Simulation summary

When RhSi₂ (No. 225) is calculated with hybrid DFT (HSE06) (remark: without LO-TO splitting), the highest Γ-point phonon frequency is 291 cm⁻¹.
When graphite (C) (No. 194) (-1% uniaxial strain parallel to [11̄00]) is calculated with GFN1-xTB (tight binding), the lowest zone-center optical phonon frequency (negative if imaginary) is 22.27 cm⁻¹.
In the lab, unstrained SiS2 (I-42d) shows a volume of 21.34 Å³/atom (diffraction). When tetragonal SiS₂ (No. 122) (-0.8% biaxial strain parallel to (100)) is calculated with MACE-MPA-0 (machine-learned potential), the atomic volume is 22.9 Å^3/atom.
We ran DFT (PBEsol) on Hf₂N₂O (No. 139) and found that its Hill shear modulus is 43.73 GPa, its Young's modulus E in the Hill approximation is 120.8 GPa, its C11 is 210.4 GPa, its C12 is 147.1 GPa and its C13 is 136.5 GPa.
We ran HSEsol on Ag₂TlPO₄ (No. 121) and found that its lowest zone-center optical phonon frequency (negative if imaginary) is 24.10 cm⁻¹.
We ran HSE12 on Pd2CuIn (I4/mmm) and found that its electronic DOS in a window of about ±0.2 eV centered on the Fermi energy is 0.192 states/eV per atom and its avg. Fermi velocity vF is 13.20 10⁵ m/s.
We ran DFT-LDA on CdHg₂In₃Sb₃Te₃ (No. 8) and found that its calculated VBM–CBM gap is 0.00 eV.
We ran DFT (PBEsol) on CuTlSe2 (I-42d) and found that its maximum phonon frequency at Γ (simulation cell) is 203.3 cm⁻¹.
We ran HISS on KMnSe₂ (No. 119) (remark: doubtful: it relaxed to a cell whose proportions differ from the given one's by over 8%) and found that its atomic volume is 27.6 Å^3/atom.
Experiment gives GaAl2N3 (alloy, P63mc) a band gap of 4.87 eV (film, optical transmittance and reflectance). We ran HSE03 on GaAl2N3 (P63mc) (-0.5% biaxial strain in the (0001) plane) and found that its calculated minimum direct band gap is 4.360 eV.
We ran PET-MAD-S 1.6 (machine-learned potential) on FrRbKH3 (C2/m) and found that its bulk modulus is 14 GPa.
When CdHgTe2 (Pmm2) is calculated with DFT (PBEsol), the atomic volume is 34.3 Å^3/atom.